DFT results

DFT (r2SCAN) predicts that a neutral Al-on-Ti antisite defect (AlTi) in TiTaAl$_{6}$ [#65] (32-atom simulation cell, with respect to the elemental phases) (remark: doubtful: it includes the strain energy of another functional's geometry) has a ΔE$_{f}$ of 2.80 eV. MACE-MPA-0 (machine-learned potential) gives Si3C2Ge [I-4m2] a C$_{44}$ of 69.63 GPa. DFT (PBE) gives a Co2Si-type Ni$_{2}$Ge(010) slab (3.8 Å thick film) a N(E) within ~0.2 eV of E$_{F}$ of 1.154 states/eV per atom. hybrid DFT (HSE06) gives CdZn$_{2}$SeTe$_{2}$ [#156] a calculated min. direct gap of 1.165 eV. HSEsol gives an InSb(110) slab (14.1 Å thick film) a CBM depth below vacuum of 4.05 eV. As measured, it has an electron affinity of 4.59 eV (single crystal, (110) face, photoelectric threshold minus gap). DFT (LDA) predicts that ordered Hf$_{0.75}$Ti$_{0.25}$O$_{2}$ [#71] has an E$_{form}$ of -3.70 eV atom⁻¹. DFT (r2SCAN) predicts that the (11-20) surface of Sn2Si3C2Ge3 [R3m] (7.5 Å film) has a calculated VBM–CBM gap of 0.00 eV. DFT (PBE) gives a corundum-type In$_{2}$O$_{3}$(0001) slab [#167] (4.9 Å thick film) a CBM depth below vacuum of 4.48 eV. When In2O3 (Ia-3) is measured, the electron affinity is 4.5 eV. r2SCAN+D3(BJ) gives a (100) slab of low cristobalite (SiO$_{2}$) (5.0 Å thick film) (remark: doubtful: it includes the strain energy of another functional's geometry) an E$_{surf}$ of 0.85 J/m^2. Measurements on SiO2 (amorphous) find a mean surface energy of 0.259 J/m² (296 K, heat of solution). DFT (PBEsol) gives Ag substituting for Cu (AgCu) in Pt$_{3}$CuAl$_{4}$ [#146] (sublattice concentration 1/4) a lattice parameter along the a axis of 6.863 Å, a lattice constant c of 8.429 Å, an average distance from the dopant site to its 7 nearest neighbors of 2.662 Å and a relative change in volume per atom of 1.030 %. PBE0@PBE gives a sheet of BN [#187] (2 monolayers) a calculated VBM–CBM gap of 6.40 eV. In the lab, BN (P-6m2) shows an optical gap of 5.83 eV (film, 1 layer, UV-vis absorption). MS2 predicts that Bi4Se4I3Br [Pm] has a directionally averaged hole effective mass (harmonic mean) of 1.530 mₑ. DFT (PBEsol) gives a EuFe$_{2}$As$_{2}$(101) slab [#139] (11.0 Å thick film) a magnetic moment of 1.65 μB/atom. revPBE gives In substituting for Si (InSi) (site 1 of 3) in ordered Si$_{0.5}$Ge$_{0.5}$ [#44] (sublattice concentration 1/15) (remark: doubtful: it includes the strain energy of another functional's geometry) an energy of substitution of 0.98 eV. SevenNet-0 (machine-learned potential) gives a Ni$_{3}$Sn$_{4}$(001) slab [#12] (10.0 Å thick film) an E$_{surf}$ of 0.61 J/m^2. DFT (r2SCAN) predicts that Sn substituting for Si (SnSi) in orthorhombic PtSi (with 25% tin) has a lattice parameter along the a axis of 5.898 Å, a b of 3.651 Å, a lattice constant c of 6.075 Å, an average distance from the dopant site to its 8 nearest neighbors of 2.793 Å and a relative change in volume per atom of 8.437 %. DFT (PBE) gives SrPbHfTiO$_{6}$ [#47] (remark: doubtful: the cell and its end members may not have kept one structure) a ΔH$_{mix}$ relative to Sr$_{2}$HfTiO$_{6}$ (P4/mmm) and Pb$_{2}$HfTiO$_{6}$ (P4/mmm) of -0.908 meV per atom. WC predicts that a Fe$_{3}$Ni(010) slab [#65] (5.8 Å thick film) has a N(E) within ~0.2 eV of E$_{F}$ of 0.925 states/eV per atom, a spin polarisation near the Fermi level of -52.67 % and a largest atomic spin magnetic moment of 2.770 Bohr magnetons. rVV10 predicts that a NiAs-type VP(10$\bar{1}$0) slab [#194] (8.0 Å thick film) has a N(E) within ~0.2 eV of E$_{F}$ of 0.931 states/eV per atom. SCAN gives neutral H in an interstitial position (H$_{\mathrm{i}}$) in Ti$_{6}$GaBSb [#174] (supercell size: 27 atoms) a N(E) within ~0.4 eV of E$_{F}$ of 0.638 states/eV per atom. DFT (PBEsol) predicts that the (11-20) surface of NiFe [P-6m2] (3.7 Å film) has an E$_{surf}$ of 2.60 J/m^2. DFT (r2SCAN) predicts that ScAuSi [#189] (remark: doubtful: it includes the strain energy of another functional's geometry) has an E$_{form}$ of -0.80 eV atom⁻¹. DFT (PBEsol) predicts that a monoclinic InGaO$_{3}$(001) slab [#12] (11.8 Å thick film) has an ionization potential (IP) of 6.56 eV. DFT (PBE) predicts that In2PSb [R3m] has a C$_{33}$ of 88.84 GPa, a C$_{44}$ of 20.39 GPa, a Poisson's ratio (Voigt–Reuss–Hill average) of 0.285 and a hardness (Vickers, empirical estimate) of 3.399 GPa. DFT (PBEsol) predicts that the (010) surface of MnP-type PdSi [Pnma] (3.5 Å film) has an E$_{surf}$ of 1.56 J/m^2. DFT (PBEsol) gives a neutral Zn vacancy (site 3 of 3) in CdZnO2 [P3m1] (36-atom cell, from the pure elements) a ΔE$_{f}$ of 5.32 eV. DFT (PBE) predicts that a (10-10) film of PdTe$_{2}$ (~11 Å thick, outermost Te replaced by S) has an average distance from each atom to its closest neighbor of 2.561 Å, a vertical distance between the top and bottom atoms of 8.432 Å and a distance from a substituted site to the nearest host atom in the film of 2.485 Å. hybrid DFT (HSE06) gives Al substituting for Ge (AlGe) in GeSi$_{5}$ [#164] (sublattice concentration 1/8) (remark: doubtful) a total spin moment per cell of 0.000 Bohr magnetons and a largest atomic spin magnetic moment of 0.000 Bohr magnetons. DFT (PBE) predicts that a Mg$_{3}$Ru$_{2}$(001) slab [#213] (7.0 Å thick film) has a WF of 3.82 eV. HSE06@PBE gives a sheet of Sn$_{2}$Pt$_{2}$Se$_{5}$S$_{3}$ a calculated VBM–CBM gap of 1.46 eV. DFT (r2SCAN) predicts that a (110) film of CoNiAl$_{2}$ (~10 Å thick, outermost Al replaced by Mn) has a magnetic moment of 1.05 μB/atom. DFT (LDA) gives Sn substituting for Zr in Hf2ZrTi2N5 [R3m] (1 in 4) an energy of substitution of 6.75 eV.